DFT results

Within r2SCAN, Li-aegirine (LiFeSi2O6) (C2/c) (remark: not the ground state) is found to have a volume of 10.5 Å³ per atom. In experiments on it, the volume is 10.42 Å³/atom (298 K, diffraction).